Simulation summary

Crystal	Space group	System	Functional	Remark	Result	lab value
W$_{2}$MoO$_{9}$	#65	uniaxial strain ε = +0.75% along [010]	PBE	-	unit-cell parameter a 7.448 Å; b lattice parameter 12.99 Å; unit-cell edge length c 3.828 Å; density ρ 5.450 g/cm3; mean distance to the closest neighbouring atom 1.917 Å; shortest O nearest-neighbour distance 1.914 Å	-
TaNb4C5	Amm2	on the lattice of TaNb4N5	rSCAN	-	D(E) averaged from about 0.2 eV below to about 0.2 eV above E$_{F}$ 0.705 states/eV per atom	-
Mg6MnZnO8	P4/mmm	-	PBE+U	-	unit-cell parameter a 4.303 Å; unit-cell edge length c 8.586 Å	-
In3SbSe6	-	sheet	LDA	doubtful	conduction band minimum below the vacuum level 5.7 eV	-
Cr2MnSb3	P-3m1	+0.5% biaxial strain in the (0001) plane	r2SCAN	-	magnetization M 1.6 μB per atom	-
α-quartz silica	#154	-	PBEsol	-	cell volume per atom 12 Å^3/atom	volume = 12.56 Å³/atom (diffraction)
LaPb2NbO6	Pmm2	-	PBE	-	conduction-band effective mass 0.41 m0	-
Li$_{2}$Mg$_{4}$CoAu	#166	uniaxial strain ε = +1.2% along [0001]	MACE-MPA-0 (machine-learned potential)	-	cell volume per atom 17 Å^3/atom	-
TaAg$_{3}$	#221	uniaxial strain ε = +1.5% along [111]	AM05	doubtful	strain energy per atom 1.657 meV atom⁻¹	-
Ag$_{3}$Sn	#187	10 GPa	LDA	-	cell volume per atom 17 Å^3/atom	Ag3Sn (Pmmn) at ambient pressure: volume = 18.49 Å³/atom (diffraction)
Pb$_{2}$BiTaO$_{6}$	#38	-	PBE	-	cell volume per atom 18 Å^3/atom	-
ThOs2Si2	I4/mmm	+1.5% uniaxial strain along [001]	r2SCAN	-	unit-cell parameter a 4.209 Å; unit-cell edge length c 9.904 Å; density ρ 12.66 g/cm3; mean distance to the closest neighbouring atom 2.573 Å; shortest Th nearest-neighbour distance 3.249 Å; maximum distance from Th to its first-shell neighbors 3.638 Å	unstrained ThOs2Si2 (I4/mmm): a = 4.19 Å